When TiV2Co (space group No. 71) is calculated with MACE-MPA-0 (machine-learned potential), the bulk modulus K is 163 GPa.
We ran LDA on Ca5PdAg4 (space group No. 123) (remark: without LO-TO splitting) and found that its highest-frequency Γ mode without LO–TO splitting is 233 1/cm.
When BaNb2O6 (space group No. 51) (biaxially strained by +2.4% in the (001) plane) is calculated with HSE06, the calculated smallest valence-to-conduction band gap at the same k-point is 3.688 eV. Experimentally, unstrained BaNb2O6 (C2221) has a band gap of 3.84 eV (powder, diffuse reflectance).
We ran WC on MoP2 (space group No. 191) and found that its N(E) within ~0.2 eV of EF is 0.672 states/eV per atom.
When NbS (space group P-6m2) is calculated with HSEsol, the V/N is 15.0 A^3/atom. When it is measured, the volume is 15.55 Å³/atom (diffraction).
We ran HSE06 on B7N4P3 (space group No. 119) (+2% [100] uniaxial strain) and found that its calculated E_gap is 1.47 eV.
We ran HSE06 on W2CrMn (space group No. 225) (at the lattice parameters of Nb2CrMn) and found that its calculated E_gap is 0.00 eV.
When Nb4Ga4BiSb3 (space group No. 107) (at the lattice parameters of Nb4Si4BiSb3) is calculated with r2SCAN, the N(E) within ~0.4 eV of EF is 0.433 states/eV per atom.
We ran HSE06 on NaMoIn2F6 (space group No. 123) (P4/mmm-type order, 33% pairs of dissimilar atoms) and found that its V/N is 16.3 A^3/atom.
We ran r2SCAN on ZrCo4Cu (space group F-43m) (spins tetrahedral) and found that its N(E) within ~0.2 eV of EF is 1.142 states/eV per atom and its largest on-site spin moment is 1.043 μ_B.
We ran PET-OMat-S (machine-learned potential) on TaBi2 (space group No. 62) and found that its V/N is 25.1 A^3/atom.
When CaLa2O4 (space group No. 227) is calculated with MN15, the calculated E_gap is 6.64 eV.
When K2AlF6 (space group No. 164) (at 15 GPa) is calculated with r2SCAN, the elastic stiffness constant C33 is 147.5 GPa, the elastic stiffness constant C44 is 31.44 GPa, the ν_VRH is 0.370, the longitudinal wave velocity of the polycrystalline aggregate is 6.497 km s⁻¹, the polycrystalline shear wave velocity is 2.951 km s⁻¹ and the Debye temperature ΘD from the average sound velocity is 446.3 K.
We ran rVV10 on C46H44N6S2 (space group No. 2) (remark: doubtful) and found that its reciprocal of the direction-averaged inverse hole effective mass is 0.831 m0.
When RuInO4 (space group No. 14) is calculated with LDA, the calculated E_gap is 0.00 eV.
We ran GFN1-xTB (tight binding) on GeC (space group No. 160) and found that its reciprocal of the direction-averaged inverse hole effective mass is 0.496 m0.
When Ba2CaTcO6 (space group No. 87) is calculated with PET-OMat-S (machine-learned potential) (remark: without LO-TO splitting), the highest-frequency Γ mode without LO–TO splitting is 750 1/cm.
When NiSn (space group No. 12) is calculated with SG4, the V/N is 16.1 A^3/atom. Experimentally, NiSn (P63/mmc) has a volume of 18.18 Å³/atom (diffraction).
When B2 PdAl (space group No. 221) (uniaxial strain ∥ [111]: +1%, transverse dimensions constant) is calculated with HSE06, the N(E) within ~0.2 eV of EF is 0.260 states/eV per atom, the Fermi-surface average of vF is 12.71 10⁵ m/s, the E_strain is 1.202 meV/atom and the axial stress under uniaxial loading (tensile positive) is 2.462 GPa.
When W2S2TeSe (space group No. 44) is calculated with PET-MAD-S 1.6 (machine-learned potential), the minimum optical phonon frequency ω_min at the Γ point (imaginary modes negative) is 82.37 1/cm.
We ran PBEsol on Al2ZrO5 (space group No. 63) and found that its formation energy per atom is -3.16 eV/atom.
When Ag3AuSe2 (space group No. 155) is calculated with LDA, the V/N is 20.5 A^3/atom. Experimentally, Ag3AuSe2 (I4132) has a volume of 20.62 Å³/atom (diffraction).
When TiAu6Pb (space group C2/m) is calculated with optPBE-vdW, the N(E) within ~0.2 eV of EF is 0.493 states/eV per atom.
We ran WC on AgGaTe2 (space group No. 38) (remark: doubtful: it includes the strain energy of another functional's geometry) and found that its formation energy per atom is -0.06 eV/atom. In experiments on AgGaTe2 (I-42d), the formation enthalpy is -119.6 kJ/mol (298 K, EMF).
We ran AM05 on Rb2CdZnF6 (space group No. 225) and found that its ν_VRH is 0.308, its longitudinal wave velocity of the polycrystalline aggregate is 4.616 km s⁻¹, its polycrystalline shear wave velocity is 2.429 km s⁻¹ and its Debye temperature ΘD from the average sound velocity is 322.8 K.
When YZnGa (space group P-6m2) is calculated with PET-OMAD-S (machine-learned potential), the isotropic shear modulus μ (Hill approximation) is 50.62 GPa, the Young's modulus (Voigt–Reuss–Hill average) is 123.5 GPa, the ΔE (vs. P63/mmc phase) is 8.75 meV/atom, the ν_VRH is 0.220, the longitudinal wave velocity of the polycrystalline aggregate is 4.702 km s⁻¹ and the polycrystalline shear wave velocity is 2.819 km s⁻¹.
When Sr2Ir (space group C2/m) is calculated with HSE06, the formation energy per atom is -0.10 eV/atom.
We ran GW (G0W0 from PBEsol) on C4HN5 (space group No. 14) (+1% [100] uniaxial strain) and found that its calculated smallest valence-to-conduction band gap at the same k-point is 6.627 eV.
When Rb3SbF6 (space group R3) (-1% biaxial strain in the (0001) plane) is calculated with HSE06, the calculated smallest valence-to-conduction band gap at the same k-point is 5.660 eV, the E_strain is 0.943 meV/atom and the ⟨σ∥⟩ (tension positive) is -0.585 GPa.
We ran r2SCAN on CsRbRuCl4Br2 (space group No. 119) (remark: doubtful: the run may have ended in a false, metastable or unconverged electronic or spin state) and found that its N(E) within ~0.2 eV of EF is 0.506 states/eV per atom, its spin polarization near EF is -100 %, its elastic stiffness constant C11 is -26.63 GPa and its elastic stiffness constant C12 is 58.36 GPa.
When Rb2CaSe2O8 (space group R-3m) (-2.25% biaxial strain in the (0001) plane) is calculated with HSE06+BSE, the EB of the lowest-lying direct exciton is 1.709 eV and the refractive index at 589 nm including excitonic effects is 1.755.
When TiTaCo3Ag (space group No. 160) is calculated with PET-OMat-S (machine-learned potential) (remark: without LO-TO splitting), the highest-frequency Γ mode without LO–TO splitting is 368 1/cm.